Computed values

[PET-MAD-S 1.6 (machine-learned potential)] AuCu2SbS4 [I-42m], uniaxially strained by -1% along [001]: volume per atom = 20.6 Å^3/atom
[PET-OMat-S+D3(BJ) (machine-learned potential)] ordered In0.75Ga0.25As0.25P0.25Sb0.5 [Cm]: bulk modulus B = 50 GPa
[DFT (r2SCAN)] NaScSTe [Cc] (remark: without LO-TO splitting): ω_max(Γ) = 312 cm^-1
[sX-LDA] K2Cd2OSe2 [C2/m], ε_biax = +3% in the (010) plane: computed min. direct gap = 1.839 eV, E_strain = 7.501 meV per atom, mean in-plane stress (negative in compression) = 1.683 GPa
[optPBE-vdW] Ag2HgGeTe4 [I-42m], +0.5% biaxial strain in the (100) plane: volume per atom = 33.9 Å^3/atom
[hybrid DFT (HSE06)] SrRuP [P4/nmm], ε_biax = -0.8% in the (001) plane: lowest ω_opt(Γ) (< 0 if imaginary) = 82.90 cm^-1
[DFT (PBEsol)] ordered YSc0.5Al0.5N2 [Pmmm]: lowest ω_opt(Γ) (< 0 if imaginary) = -292.3 cm^-1
[DFT (LDA)] cubic Cs2NaAlF6 [Fm-3m], ε_biax = +2% in the (001) plane: volume per atom = 15.1 Å^3/atom; vs observed: unstrained Cs2NaAlF6 (R-3m): volume 16.42 Å³/atom (diffraction)
[HISS] Cu2ZnGeSeSTe2 [Cm]: volume per atom = 23.5 Å^3/atom
[PET-OMat-S (machine-learned potential)] LiNiBr4 [I-4]: formation energy = -0.78 eV/atom
[hybrid DFT (HSE06)] LuSc3In2N6 [P3m1]: electron effective mass m* = 0.39 mₑ
[r²SCAN+D3(BJ)-ATM] Cs4BeSb2 [R-3m]: static relative permittivity = 7.7
[DFT (PBEsol)] TaPd2 [Cmcm], ε_biax = -0.8% in the (001) plane: DOS near EF (about ±0.2 eV) = 0.513 states/eV per atom, E_strain = 2.936 meV per atom, mean in-plane stress (negative in compression) = -3.567 GPa
[HISS] VSbO5 [C2/c]: computed min. direct gap = 4.571 eV
[hybrid DFT (HSE06)] Ra3SrSe4 [Cmmm], lattice parameters set to Ra3SrS4 values: computed VBM–CBM gap = 2.74 eV
[PET-OMat-S (machine-learned potential)] MoRh2Cu [Pmmm] (remark: without LO-TO splitting): ω_max(Γ) = 223 cm^-1
[PET-OMat-S (machine-learned potential)] W2Co6AlCu3 [I4mm]: volume per atom = 12.0 Å^3/atom
[MACE-MPA-0+D3(BJ) (machine-learned potential)] ordered In0.375Ga0.625P0.25As0.75 [R3m]: formation energy = -0.24 eV/atom
[hybrid DFT (HSE06)] Ba3SiO5 [I4/mcm]: computed min. direct gap = 5.039 eV
[hybrid DFT (HSE06)] Ca2MgRh2 [Immm]: lowest ω_opt(Γ) (< 0 if imaginary) = 88.28 cm^-1
[vdW-DF3-opt1] ordered TlAuSe0.5Te0.25S0.25 [Imm2]: volume per atom = 28.0 Å^3/atom
[DFT (r2SCAN)] antiperovskite La3AlC: theoretical density = 5.322 g cm⁻³, mean NN distance = 2.826 Å, lattice parameter along the a axis = 5.219 Å, average C-site bond length (6 nearest neighbors) = 2.610 Å
[PBEsol+DMFT] ilmenite-type MnGeO3 [R-3]: computed VBM–CBM gap = 3.81 eV
[DFT (PBEsol)] Al2Te3Se2 [Cm]: volume per atom = 27.8 Å^3/atom
[hybrid DFT (HSE06)] ordered Zn0.5Cd0.25Hg0.25S0.75Se0.25 [Pm], ε_biax = +1.2% in the (001) plane: lowest ω_opt(Γ) (< 0 if imaginary) = 33.60 cm^-1
[DFT (r2SCAN)] monoclinic ZrO2, pressure: 5 GPa: lowest ω_opt(Γ) (< 0 if imaginary) = 150.1 cm^-1, average κL at room temperature = 13.57 W/m-K, isotopically pure lattice thermal conductivity κ_pure at room temperature, averaged over x, y and z = 13.74 W/m-K; vs observed: ZrO2 (monoclinic, P21/c) at ambient pressure: thermal conductivity 7.1 W/(m K) (ceramic, 298 K)
[PET-MAD-S 1.6 (machine-learned potential)] Hf2InN [P63/mmc], +3% biaxial strain in the (11-20) plane, other dimensions held: E_strain = 25.12 meV per atom, mean in-plane stress (negative in compression) = 7.431 GPa
[HSE06+D3(BJ)] In2Te5 [C2/m], uniaxially strained by +1.5% along [010]: computed VBM–CBM gap = 0.89 eV
[PBEsol+SOC] CaFe3ZnAl [P2/m]: DOS near EF (about ±0.2 eV) = 0.921 states/eV per atom, maximum spin magnetic moment on a single atom = 2.199 μB, maximum absolute local orbital moment = 0.070 μB
[hybrid DFT (HSE06)] Cs2NaCdF6 [Fm-3m], (001) plane strained biaxially by +3.6%, remaining dimensions unchanged: lowest ω_opt(Γ) (< 0 if imaginary) = 56.87 cm^-1
[MACE-MPA-0 (machine-learned potential)] AlB2-type CrB2 [P6/mmm], ε_biax = +2.25% in the (11-20) plane (remark: without LO-TO splitting): ω_max(Γ) = 904 cm^-1
[DFT (LDA)] Rb3Ag2AuCl6 [C2/m]: computed min. direct gap = 3.386 eV